First-principles data

ScZrRuPt [F-43m], +2% biaxial strain in the (001) plane, other dimensions held | PET-OMat-S (machine-learned potential) | lowest optical phonon at the zone centre (negative if imaginary) 87.66 cm⁻¹
As4 Co1 Rh3 [Pm, monoclinic] | r2SCAN meta-GGA | formation energy -0.43 eV per atom
Ba2La2InGa3Al4 [I4mm] | r2SCAN meta-GGA | density of states within about 0.4 eV of the Fermi level 0.636 states/eV per atom | shear modulus (Hill average) 22.29 GPa | Young's modulus (Hill average) 54.03 GPa | elastic constant C11 85.44 GPa | elastic constant C12 3.46 GPa | elastic constant C13 19.82 GPa
In2Ga5Sb4As3 [Cm] | MS0 (remark: doubtful: it includes the strain energy of another functional's geometry) | formation energy -0.19 eV per atom
Ga2N [P63mc] | HSE12 | theoretical band gap 0.00 eV
HfZrAu8 [P4/m] | DFT (PBEsol) | volume 17.5 Å³ per atom
BaSr4N2O2 [C2/m] | r2SCAN meta-GGA (remark: doubtful) | hole mass (harmonic mean over directions) 1.958 m_e
C1 Mg1 Ni1 Rh2 [P4/mmm, tetragonal], -0.8% biaxial strain in the (110) plane | DFT-LDA | volume 11.9 Å³ per atom
Ba2 Ca6 La3 Sr1 [I4mm, tetragonal], -1.5% biaxial strain in the (110) plane | r2SCAN meta-GGA | lattice constant a 6.210 Å | lattice constant c 28.28 Å | density 3.107 g/cm³ | mean distance to the nearest neighbour 3.826 Å | shortest distance from Ca to its first shell of neighbours 3.715 Å | longest distance from Ca to its first shell of neighbours 4.493 Å
Cd5 Hg1 S4 Te2 [R3, rhombohedral] | Stillinger-Weber (force field) | volume 27.6 Å³ per atom
ScAlWO6 [P-31c] | MACE-MPA-0 (machine-learned potential) | lowest optical phonon at the zone centre (negative if imaginary) 98.77 cm⁻¹
Ba2 O6 Sn1 Ta1 [P4/mmm, tetragonal] | HSE06 hybrid DFT | theoretical band gap 0.00 eV
Ni1 Si1 Zn1 [Pmmm, orthorhombic], on the lattice of NiZnGa | DFT-LDA | density of states within about 0.2 eV of the Fermi level 0.450 states/eV per atom | mean Fermi velocity 6.249 10⁵ m/s | largest spin moment on one atom 0.000 μB
O2 Sb1 Sc4 Te1 [P-6m2, hexagonal] | HSE06 hybrid DFT | density of states within about 0.2 eV of the Fermi level 0.317 states/eV per atom
HfSn2S2Se4 [P3m1] | HSE06 hybrid DFT | theoretical band gap 1.08 eV
wurtzite BeO, +2% uniaxial strain along [11-20] | MACE-MPA-0 (machine-learned potential) | volume 7.2 Å³ per atom [observed: unstrained BeO (P63mc): volume 6.90 Å³/atom (diffraction)]